## CaNiGe (P4/nmm, no. 129), substitutional In impurity at the Ge site (InGe), 1/8 substitution
hybrid DFT (HSE06) results
substitutional energy: 0.44 eV

## Sc3FeGa3Sn2 (P-62m)
PET-OMat-S (machine-learned potential) results
Voigt–Reuss–Hill shear modulus: 36.56 GPa
isotropic Young's modulus in the Voigt–Reuss–Hill (VRH) scheme: 94.19 GPa
elastic tensor component C11: 106.1 GPa
elastic tensor component C12: 57.02 GPa
elastic tensor component C13: 54.74 GPa
elastic tensor component C33: 122.4 GPa

## Nb3MoCo8 (P3m1, no. 156), neutral Nb vacancy (VNb) (next to 12 Co, 1 Mo and 3 Nb), 36-atom supercell
DFT (PBEsol) results
average DOS within approximately ±0.4 eV of the Fermi level: 1.457 states/eV per atom
spin polarization near the Fermi level: -6.87 %
net magnetic moment of the simulation cell (spin only): 11.59 μB
largest atomic spin magnetic moment: 0.730 μB

## Ca5MgTe4S2 (C2/m, no. 12)
hybrid DFT (HSE06) results
remark: doubtful: it includes the strain energy of another functional's geometry
E_form: -1.79 eV atom⁻¹

## (11-20)-oriented LaNiSi2 surface (R-3m, no. 166), 3.9 Å thick
DFT (PBEsol) results
surface energy γ: 1.50 J/m^2

## Td-WTe2, sheet, layer number N = 1
DFT (r2SCAN) results
vacuum work function: 4.61 eV
expt.: WTe2 (Pmn21): work function 4.9 eV ((001) face, laser ARPES)

## InGeTe3 (P-31m, no. 162), sheet, 4-layer
DFT (LDA) results
E_vac − E_VBM: 5.36 eV

## In4N2PAs (P1, no. 1)
DFT (PBEsol) results
V/N: 20.7 Å3/atom